Simulation summary

compound	symmetry	case	functional	remark	computed minimum vertical band gap [eV]	measured
Ti2CaBaO6	No. 123	applied [110]–[001] shear of +6.75%	rev-vdW-DF2	-	1.894	-
WZ aluminum arsenide	-	-1% equibiaxial strain in (10-10)	GW (G0W0@PBE)	-	2.477	unstrained AlAs (zincblende, F-43m): smallest direct gap 2.95 eV (300 K)
Zr2SrBaO6	No. 38	+3.6% equibiaxial strain in (001)	LDA	-	3.034	-
CdBeSSe	Pmm2	-	LDA	-	1.367	-
AuCuBrI	No. 25	-	PBE+U	-	0.299	-
ZrHfMg2O6	No. 38	at a pressure of 12 GPa	PBE	-	2.103	-
SrPbSn2O6	Pmm2	-	PBE	-	1.853	-
TiPbCSe	No. 160	-0.75% equibiaxial strain in (0001)	rev-vdW-DF2	-	0.791	-
NbLiO2S	No. 9	-	HSE06@PBE	-	2.033	-
Ru4GeSi3	R3	+1.5% biaxial strain in the (11-20) plane	HSEsol	doubtful: the step to a band edge, which was taken from another method's bands, may not hold here	0.662	-
ZnSnO2	P4mm	-	PBE+D3(BJ)	-	1.795	-
GeC (germanium carbide)	No. 186	lattice fixed to that of SiC	PBE0	-	5.716	-
perovskite barium stannate	-	-	PBE0@PBE	-	3.662	smallest direct gap 3.1 eV (cubic perovskite, single crystal, optical transmission)
InSc2YN4	No. 119	under biaxial strain of +1.5% in the (001) plane, other dimensions fixed	HSEsol	-	1.799	-
cubic perovskite PTO	-	-	GW (G0W0@PBE)	-	3.077	-
RbAlO2	Fd-3m	+2.4% biaxial strain in the (001) plane	PBEsol	-	3.200	-
chalcopyrite lithium indium telluride	-	-	r²SCAN+D3(BJ)	-	1.982	band gap 1.46 eV (chalcopyrite)
CsMnI3	P63/mmc	+3% biaxial strain in the (0001) plane	LDA	-	1.995	-
zinc-blende cadmium sulphide	No. 216	-	HSE06+D3(BJ)	-	2.204	band gap 2.42 eV (sphalerite, 298 K)
ordered In0.5Ga0.5S	No. 160	-	HSE06@PBE	-	1.650	-
ZrO2	P42/nmc	-	HSE06	-	5.847	ZrO2 (tetragonal, P42/nmc): smallest direct gap 5.87 eV (film, nanostructure, 5 nm layers in Al2O3 nanolaminate, Al2O3 absorption subtracted, optical transmission and reflection)
cubic perovskite KMgF3	Pm-3m	+1% biaxial strain in the (110) plane, other dimensions held	GW (G0W0@PBE)	-	11.23	-
ordered AlP0.375As0.625	No. 8	ordered Cm structure with 33% unlike-atom pairs	r²SCAN	-	1.804	-
AlGaScN3	No. 156	-	HSEsol	-	3.256	-